Compound & Symmetry & System & Theory & Remark & Result & measured \\
\hline
triclinic SnCr₂BaS₅ & P-1, no. 2 & - & DFT (r2SCAN) & - & formation energy -1.21 eV/atom & - \\
Cr3Ge & Pm-3n & - & DFT (PBEsol) & - & density 8.18 g/cm³; energy above competing phases -145 meV/atom; states at Fermi level 0.75 per eV per atom & density = 7.28 g/cm³ (cubic) \\
monoclinic FeNiSmCaO₆ & Pc, no. 7 & - & r2SCAN+U & - & bulk modulus 169 GPa & - \\
orthorhombic Al₂Fe & Fddd, no. 70 & non-spin-polarized & DFT (r2SCAN) & - & shear modulus 100 GPa; Young's modulus 249 GPa & - \\
monoclinic FeO & C2/c, no. 15 & - & r2SCAN+U & - & lead of the best altermagnetic order over the best other -6.7 meV per magnetic atom & - \\
tetragonal Zn₄HgSe₅ & I-4, no. 82 & - & hybrid DFT (HSE06) & - & computed band gap 1.84 eV & - \\
monoclinic Mg₄SrBa₃F₁₆ & Cm, no. 8 & - & DFT (r2SCAN) & - & volume 14.2 Å³/atom & - \\
orthorhombic CrCaO₃ & Pnma, no. 62 & - & DFT (r2SCAN) & - & formation energy -2.68 eV/atom & - \\
hexagonal Pb₃Zr₈MgC₆(11-22) surface & P6₃/mcm, no. 193 & - & DFT (r2SCAN) & - & surface energy 1.78 J/m2 & - \\
LiMnO2 & Pmmn & - & hybrid DFT (HSE06) & - & volume 9.2 Å³/atom & volume = 9.23 Å³/atom (diffraction) \\
orthorhombic CoTa₃B₃ & Cmcm, no. 63 & - & DFT (r2SCAN) & the magnetic order is undecided & largest atomic moment 0.58 μB; magnetisation 0.00 T; size of the spin polarisation at Fermi level 0.00 %; lead of parallel spins over the best other order -2 meV per magnetic atom & - \\
orthorhombic Sn₅Nb₃La₂ & Fmmm, no. 69 & non-spin-polarized & DFT (r2SCAN) & - & density 7.57 g/cm³; cohesive energy 4.83 eV/atom; states at Fermi level 0.535 per eV per atom & - \\
monoclinic FeBi₂Te₅ & P2₁/c, no. 14 & - & r2SCAN+rVV10 & - & computed least direct gap 0.31 eV & - \\
monoclinic YLa₅Ge₄ & C2/m, no. 12 & - & DFT (r2SCAN) & the magnetic order is undecided & largest atomic moment 0.11 μB; magnetisation 0.00 T; size of the spin polarisation at Fermi level 0.00 %; lead of parallel spins over the best other order 0.0 meV per magnetic atom & - \\
tetragonal InSe & I4/m, no. 87 & - & DD-r2SCANH with spin-orbit coupling & - & computed band gap 2.31 eV & InSe (rhombohedral, R3m): band gap = 1.32 eV (indirect) \\
triclinic TaCuBa₂Te₅ & P1, no. 1 & - & DFT (r2SCAN) & - & formation energy -0.93 eV/atom & - \\
monoclinic SbAsS₃ & P2₁/c, no. 14 & - & DFT (r2SCAN) & - & density 3.59 g/cm³; energy above competing phases 12 meV/atom; cohesive energy 3.08 eV/atom & density = 3.98 g/cm³ (getchellite, synthetic, X-ray density) \\
FeRu3Os2Al4 & P4/mmm & - & DFT (r2SCAN) & - & computed band gap 0.00 eV & - \\
Ti2VTeSe4 & P-1 & - & r2SCAN+rVV10 & - & largest atomic moment 2.13 μB; magnetisation 0.00 T; size of the spin polarisation at Fermi level 0.00 %; lead of parallel spins over the best other order -17 meV per magnetic atom & - \\
BiCo2GaO5 & Pca21 & - & HSE06+D3 & - & largest atomic moment 2.47 μB; magnetisation 0.00 T; lead of parallel spins over the best other order -46 meV per magnetic atom & - \\
FeIn2VO6 & Pca21 & - & r2SCAN+U & - & formation energy -1.98 eV/atom & - \\
Ba3FeTiN4 & Pnna & - & DFT (r2SCAN) & - & volume 18.4 Å³/atom & - \\
orthorhombic V₂Nb₅N₈ & Cmcm, no. 63 & - & DFT (r2SCAN) & - & density 7.13 g/cm³; cohesive energy 6.56 eV/atom; states at Fermi level 0.232 per eV per atom & - \\
triclinic Y₂CaBa₂C₃ & P-1, no. 2 & - & DFT (r2SCAN) & - & largest atomic moment 0.07 μB; magnetisation 0.00 T; size of the spin polarisation at Fermi level 0.00 % & - \\